DFT results

2H-niobium ditelluride
functional: r²SCAN+rVV10
atomic volume: 27.4 Å³ per atom
measured: NbTe2 (C2/m): volume 26.20 Å³/atom (diffraction)

Zr5O3 in C2
functional: DFT-r2SCAN
atomic volume: 15.7 Å³ per atom

AlCoB in Pmmm
functional: DFT-r2SCAN
atomic volume: 9.8 Å³ per atom

NiLa2Ba2As4 in P2/m
functional: DFT-r2SCAN
atomic volume: 29.5 Å³ per atom

TaV2C2 in I4/mmm
functional: DFT-r2SCAN
atomic volume: 10.9 Å³ per atom

WIn2N4 in Cmcm
functional: DFT-r2SCAN
atomic volume: 13.8 Å³ per atom

C in Fd-3m
functional: r²SCAN+rVV10
atomic volume: 5.6 Å³ per atom
measured: volume 5.67 Å³/atom (293 K, diffraction)

MoBaS3 in C2/m
functional: DFT-r2SCAN
atomic volume: 25.5 Å³ per atom